{"compound": "trigonal AuInTe₂", "space_group": "P3m1", "method": "AM05", "V/N [Å³ per atom]": 33.2}
{"compound": "trigonal Cd₂SSe", "space_group": "P3m1", "system": "-1.5% equibiaxial strain in (112̄0)", "method": "MACE-MPA-0 (machine-learned potential)", "V/N [Å³ per atom]": 27.9}
{"compound": "trigonal LaIn₂N₃", "space_group": "P3̄m1", "method": "PET-OMAD-S (machine-learned potential)", "bulk modulus K [GPa]": 149}
{"compound": "orthorhombic Co₂NiPt₂CuAl₆", "space_group": "Pmm2", "method": "r²SCAN", "DOS within ~0.4 eV of EF [states/eV per atom]": 0.342}
{"compound": "monoclinic GeSi₂O₆", "space_group": "C2", "method": "GGA-PBEsol", "remark": "doubtful: it includes the strain energy of another functional's geometry", "ΔHf [eV atom⁻¹]": -2.38}
{"compound": "tetragonal Fe₅Co₂Pt₂Ni", "space_group": "P4/mmm", "system": "[110] axis strained by +2%, remaining dimensions unchanged", "method": "r²SCAN", "net magnetic moment μ [μB/atom]": 1.98}
{"compound": "CuAu-I ordered InGaAs₂", "method": "LDA", "remark": "without LO-TO splitting", "ω_max(Γ) [1/cm]": 247}
{"compound": "orthorhombic SnGe", "space_group": "Fmmm", "system": "+4.5% equibiaxial strain in (001)", "method": "GGA-PBE", "DOS within ~0.2 eV of EF [states/eV per atom]": 0.543, "average Fermi velocity [10⁵ m/s]": 8.135, "E_strained − E_unstrained [meV/atom]": 24.29, "mean in-plane stress σ∥ (positive = tensile) [GPa]": 2.525}
{"compound": "NaInFe4O8", "space_group": "F-43m", "method": "GGA-PBEsol", "remark": "not the ground state; doubtful", "net magnetic moment μ [μB/atom]": 1.22}
{"compound": "monoclinic Sn₃Ge₃N₈", "space_group": "C2", "method": "PET-OMAD-S (machine-learned potential)", "G_VRH [GPa]": 50.04, "aggregate Young's modulus Y (VRH) [GPa]": 124.2, "Poisson's ratio νH in the Hill approximation": 0.241, "Vickers hardness predicted by an empirical model [GPa]": 7.556, "aggregate compressional wave velocity VP [km/s]": 4.835, "polycrystalline shear wave velocity [km/s]": 2.825}
{"compound": "calcite-type MgCO₃", "method": "PW91", "mh* (harmonic average over directions) [m_e]": 3.643}
{"compound": "cubic PdIn", "space_group": "Pm3̄m", "method": "r²SCAN", "V/N [Å³ per atom]": 17.5}
{"compound": "orthorhombic GeSiO₄", "space_group": "Pmn2₁", "system": "+3% shear, axes [001] and [100]", "method": "PBE+D3", "electron band mass [m_e]": 0.36}
{"compound": "orthorhombic ScTaB₄", "space_group": "Pmmm", "method": "PET-OMAD-S (machine-learned potential)", "V/N [Å³ per atom]": 9.2}
{"compound": "hexagonal MoPI", "space_group": "P6̄m2", "method": "r2SCAN+rVV10", "net magnetic moment μ [μB/atom]": 0.38}
{"compound": "rock salt PbTe", "space_group": "Fm3̄m", "method": "LDA", "V/N [Å³ per atom]": 32.1, "experimental value": "volume 33.60 Å³/atom (diffraction)"}
{"compound": "HfSSe", "space_group": "P3m1", "method": "PBE+D3(BJ)", "elastic modulus C33 [GPa]": 44.46, "elastic modulus C44 [GPa]": 12.89}
{"compound": "Al2PSb", "space_group": "R3m", "system": "-1.5% biaxial strain in the (10-10) plane", "method": "GGA-PBEsol", "remark": "without LO-TO splitting", "ω_max(Γ) [1/cm]": 427}
{"compound": "4H-Si", "method": "CHGNet 0.3.0 (machine-learned potential)", "elastic modulus C44 [GPa]": 41.55, "Poisson's ratio νH in the Hill approximation": 0.254, "Vickers hardness predicted by an empirical model [GPa]": 6.652, "aggregate compressional wave velocity VP [km/s]": 7.633, "polycrystalline shear wave velocity [km/s]": 4.383, "θD^el [K]": 531.0, "experimental value": "Si (Fd-3m): longitudinal speed of sound 8.43 km/s (approximate), transverse speed of sound 5.84 km/s (approximate, anisotropic), Debye temperature 640 K (bulk value); Si (cubic, Fd-3m): Poisson's ratio 0.28, Knoop hardness 1150 kgf/mm² (298 K)"}
{"compound": "rhombohedral Al₂PAs", "space_group": "R3m", "system": "(0001) biaxial strain, ε∥ = +2.4%, ε⊥ = 0", "method": "r²SCAN", "E_strained − E_unstrained [meV/atom]": 15.15, "mean in-plane stress σ∥ (positive = tensile) [GPa]": 4.487}
{"compound": "monoclinic Ba₂LaNbS₆", "space_group": "C2/m", "system": "-0.8% equibiaxial strain in (001)", "method": "GGA-PBE", "V/N [Å³ per atom]": 27.3}
{"compound": "hexagonal TiCoSi", "space_group": "P6̄2m", "method": "GGA-PBEsol", "ΔHf [eV atom⁻¹]": -0.86}
{"compound": "orthorhombic PdAuSn₈", "space_group": "C222", "system": "+2% equibiaxial strain in (001)", "method": "r²SCAN", "V/N [Å³ per atom]": 25.3}
{"compound": "trigonal SnSi₂C₃", "space_group": "P3m1", "method": "PET-OMAD-S+D3(BJ) (machine-learned potential)", "wavenumber of the lowest-lying optical phonon at the Brillouin zone centre (negative if imaginary) [1/cm]": 128.9}